Simulation summary

As measured, Cu2ZnGeS4 (I-4) has a = 5.342, c = 10.51 Å (X-ray diffraction).
Q: What does optB88-vdW give for kesterite Cu₂ZnGeS₄ in I4̄?
A: The lattice parameter along the a axis is 5.360 angstrom and the c lattice constant is 10.631 angstrom.

In the lab, ZnSnAs2 (I-42d) shows a = 5.851, c = 11.703 Å (experimental value quoted from earlier work).
Task: estimate the SCAN result for chalcopyrite ZnSnAs₂ in I4̄2d.
Answer: lattice parameter along the a axis 5.849 angstrom and c lattice constant 11.746 angstrom

Measurements on VBO3 (R-3c) find a = 4.573, c = 14.32 Å (diffraction).
Q: What does rev-vdW-DF2 give for calcite-type VBO₃?
A: The lattice parameter along the a axis is 4.623 angstrom and the c lattice constant is 14.476 angstrom.

Measurements on BeI2 (I41/acd) find a = 12.19, c = 21.325 Å (diffraction).
Task: estimate the vdW-DF-cx result for tetragonal BeI₂ in I4₁/acd.
Answer: lattice parameter along the a axis 12.089 angstrom and c lattice constant 21.411 angstrom

In the lab, ZrPd3 (P63/mmc) shows a = 5.612, c = 9.235 Å (DO24).
Task: estimate the rVV10 result for Ni3Ti-type ZrPd₃.
Answer: lattice parameter along the a axis 5.732 angstrom and c lattice constant 9.416 angstrom

In the lab, Ba2TbNbO6 (I4/m) shows a = 5.984, c = 8.482 Å (diffraction).
Q: What does revPBE+D3 give for Ba2TbNbO6 in I4/m?
A: The lattice parameter along the a axis is 5.971 angstrom and the c lattice constant is 8.545 angstrom.

As measured, NiCl2 (R-3m) has a = 3.478, c = 17.41 Å.
Q: What does AM05 give for CdCl2-type NiCl₂ in R3̄m (remark: it relaxed far from the starting structure)?
A: The lattice parameter along the a axis is 3.433 angstrom and the c lattice constant is 27.531 angstrom.

In the lab, Ga2Se3 (Cc) shows a = 6.66 Å (diffraction structure determination, on the paper's own axes).
Q: What does r²SCAN-L give for monoclinic Ga₂Se₃?
A: The lattice parameter along the a axis is 6.741 angstrom, the unit-cell edge length b is 11.846 angstrom, the c lattice constant is 6.709 angstrom and the lattice parameter β is 108.56 deg.

Task: estimate the PBE result for orthorhombic K₃Cu₃Th₂S₇ in Cmcm.
Answer: lattice parameter along the a axis 4.074 angstrom, unit-cell edge length b 14.430 angstrom and c lattice constant 24.729 angstrom

Measurements on PbCl2 (Pnma) find a = 7.605 Å (compiled crystal data, on the paper's own axes).
Q: What does BEEF-vdW give for cotunnite (PbCl₂)?
A: The lattice parameter along the a axis is 7.886 angstrom, the unit-cell edge length b is 4.637 angstrom and the c lattice constant is 9.567 angstrom.

In experiments on Rh2O3 (R-3c), a = 5.11, c = 13.82 Å (corundum type).
Q: What does r²SCAN+D3 give for Rh2O3 in R-3c?
A: The lattice parameter along the a axis is 5.128 angstrom and the c lattice constant is 13.832 angstrom.

Measurements on LaSi (Pnma) find a = 8.38, b = 3.99, c = 6.02 Å (diffraction, on the paper's own axes).
Q: What does r²SCANh give for FeB-type LaSi in Pnma?
A: The lattice parameter along the a axis is 8.450 angstrom, the unit-cell edge length b is 4.023 angstrom and the c lattice constant is 6.079 angstrom.

Measurements on TiNi3 (P63/mmc) find a = 5.11, c = 8.3 Å (η, hexagonal).
Task: estimate the BLYP result for eta-TiNi3 in P63/mmc.
Answer: lattice parameter along the a axis 5.175 angstrom and c lattice constant 8.456 angstrom

In the lab, CaZrO3 (Pm-3m) shows a = 4.02 Å (diffraction).
Q: What does vdW-DF-cx give for cubic CaZrO₃ in Pm3̄m?
A: The lattice parameter along the a axis is 4.106 angstrom.

Measurements on Zn3P2 (P42/nmc) find a = 8.097, c = 11.45 Å (tetragonal).
Q: What does r²SCANh give for α-Zn₃P₂?
A: The lattice parameter along the a axis is 8.039 angstrom and the c lattice constant is 11.328 angstrom.

In experiments on HoCoO3 (Pnma), a = 5.416, b = 7.375, c = 5.144 Å (diffraction, on the paper's own axes).
Task: estimate the optB86b-vdW result for orthorhombic HoCoO₃.
Answer: lattice parameter along the a axis 5.465 angstrom, unit-cell edge length b 7.326 angstrom and c lattice constant 5.078 angstrom

In the lab, HoN (Fm-3m) shows a = 4.874 Å (NaCl type).
Task: estimate the r2SCAN result for HoN in Fm-3m.
Answer: lattice parameter along the a axis 4.850 angstrom

As measured, OsAl2 (I4/mmm) has a = 3.162, c = 8.302 Å.
Q: What does optB86b-vdW give for MoSi2-type OsAl₂?
A: The lattice parameter along the a axis is 3.173 angstrom and the c lattice constant is 8.308 angstrom.

Experiment gives NaBH4 (P42/nmc) a = 4.332 Å (low-temperature tetragonal, below 190 K, X-ray diffraction).
Task: estimate the HSEsol result for tetragonal NaBH₄ in P4₂/nmc.
Answer: lattice parameter along the a axis 4.267 angstrom and c lattice constant 5.781 angstrom

In experiments on Pd3Sn (Pm-3m), a = 3.975 Å.
Task: estimate the PBE0 result for Cu3Au-type Pd₃Sn.
Answer: lattice parameter along the a axis 3.997 angstrom

When K2CuNbS4 (Fddd) is measured, a = 5.585, b = 13.132, c = 23.126 Å (diffraction, on the paper's own axes).
Q: What does PBEsol give for orthorhombic K₂CuNbS₄ in Fddd?
A: The lattice parameter along the a axis is 5.496 angstrom, the unit-cell edge length b is 12.992 angstrom and the c lattice constant is 22.890 angstrom.

As measured, Y3Ga5O12 (Ia-3d) has a = 12.27 Å (garnet).
Task: estimate the r²SCAN+rVV10 result for cubic Y₃Ga₅O₁₂ in Ia3̄d.
Answer: lattice parameter along the a axis 12.250 angstrom

Experiment gives HfPdSn (F-43m) a = 6.299 Å (diffraction).
Task: estimate the optB88-vdW result for half-Heusler HfPdSn in F-43m.
Answer: lattice parameter along the a axis 6.346 angstrom

In the lab, MgSiP2 (I-42d) shows a = 5.72, c = 10.12 Å (chalcopyrite, 298 K).
Task: estimate the OFR2 result for chalcopyrite MgSiP₂ in I4̄2d.
Answer: lattice parameter along the a axis 5.697 angstrom and c lattice constant 10.178 angstrom

Q: What does r2SCAN give for monoclinic BaSm₂Ti₄O₁₂ in Pm?
A: The lattice parameter along the a axis is 12.182 angstrom, the unit-cell edge length b is 7.621 angstrom, the c lattice constant is 22.492 angstrom and the lattice parameter β is 90.38 deg.

In the lab, ZnGeN2 (Pna21) shows a = 6.44, b = 5.467, c = 5.191 Å (ordered orthorhombic, wurtzite-derived, Pna21 setting, x-ray diffraction, on the paper's own axes).
Q: What does MS2 give for orthorhombic ZnGeN₂ in Pna2₁?
A: The lattice parameter along the a axis is 5.443 angstrom, the unit-cell edge length b is 6.419 angstrom and the c lattice constant is 5.186 angstrom.

Experimentally, CaF2 (Fm-3m) has a = 5.46 Å (host lattice for dilute Eu2+ doping).
Task: estimate the HSE06 result for cubic CaF₂ in Fm3̄m.
Answer: lattice parameter along the a axis 5.464 angstrom

Measurements on CsPbCl3 (Pm-3m) find a = 5.605 Å (perovskite, high-temperature form, above 47 C).
Q: What does r2SCAN give for cubic perovskite CsPbCl₃?
A: The lattice parameter along the a axis is 5.673 angstrom.

Experiment gives Au2HfAl (Fm-3m) a = 6.55 Å (Cu2AlMn type, from two-phase alloy of this nominal composition, X-ray powder diffraction).
Q: What does RPBE give for cubic Au₂HfAl in Fm3̄m?
A: The lattice parameter along the a axis is 6.669 angstrom.

Experiment gives NdAlGe (I41md) a = 4.224, c = 14.624 Å (tetragonal LaPtSi type, 4.8 K, single crystal neutron diffraction).
Task: estimate the SCAN result for NdAlGe in I41md.
Answer: lattice parameter along the a axis 4.243 angstrom and c lattice constant 14.636 angstrom

Measurements on Bi (R-3m) find a = 4.546, c = 11.862 Å (trigonal).
Task: estimate the r2SCAN result for rhombohedral Bi in R-3m.
Answer: lattice parameter along the a axis 4.543 angstrom and c lattice constant 12.282 angstrom

Experiment gives BaYb2CuO5 (Pnma) a = 12.065, b = 5.615, c = 7.057 Å (diffraction, on the paper's own axes).
Task: estimate the LDA result for BaYb2CuO5 in Pnma.
Answer: lattice parameter along the a axis 11.807 angstrom, unit-cell edge length b 5.487 angstrom and c lattice constant 6.971 angstrom